Computed values

Task: estimate the LDA result for AlSb (aluminum antimonide) (P4/mmm, tetragonal) (same cell size and shape as GaSb).
Answer: computed band gap 0.00 eV
In the lab, unstrained AlSb (cubic, F-43m) shows a band gap of 1.62 eV (298 K).

Q: What does PBEsol give for Pd1 Pt3 Zn4 (Pmm2, orthorhombic) (+1.5% equibiaxial strain in (001))?
A: The lattice constant a is 3.878 Å, the lattice constant b is 4.009 Å, the lattice constant c is 7.326 Å, the density is 13.90 g/cm³, the mean distance to the nearest neighbour is 2.608 Å and the shortest distance from Pd to its first shell of neighbours is 2.591 Å.

Q: What does PBEsol give for α-tungsten trioxide (P4/ncc, tetragonal) (remark: doubtful: it includes the strain energy of another functional's geometry)?
A: The formation energy is -2.18 eV/atom.
Measurements on WO3 (P21/c) find a formation enthalpy of -842.9 kJ/mol.

Q: What does LDA+SOC give for a sheet of NbMoSe4?
A: The density of states within about 0.2 eV of the Fermi level is 0.617 states/eV per atom.

Q: What does HSE06@PBE give for Br3 Cs2 H3 Pb2 (Pmm2, orthorhombic)?
A: The computed band gap is 1.57 eV.

Task: estimate the LDA result for zinc-blende magnesium telluride (at p = 3 GPa).
Answer: enthalpy relative to the wurtzite structure -0.030 meV/atom

Q: What does PBEsol give for beta-lithium aluminide?
A: The formation energy is -0.18 eV/atom.
Experiment gives it a formation enthalpy of -13 kcal/mol (298 K).

Q: What does MACE-MPA-0 (machine-learned potential) give for rock-salt scandium nitride?
A: The longitudinal speed of sound in a polycrystal is 9.809 km/s, the transverse speed of sound in a polycrystal is 6.204 km/s and the elastic Debye temperature is 899.9 K.
In the lab, it shows a Debye temperature of 721 K.